Computed values

When a 2D form of tetragonal TlCuSe [P4/nmm, #129] (1 layer) is calculated with HSE12s, the calculated energy gap is 1.3 eV. Experiment gives TlCuSe (P4/nmm) a band gap of 0.56 eV (polycrystal, doped, Arrhenius fit of Hall carrier density).
When a sheet of Zr3VTe8 [R-3m] (1 layer) is calculated with HSE06+D3(BJ), the magnetization M is 0.1 Bohr magnetons per atom.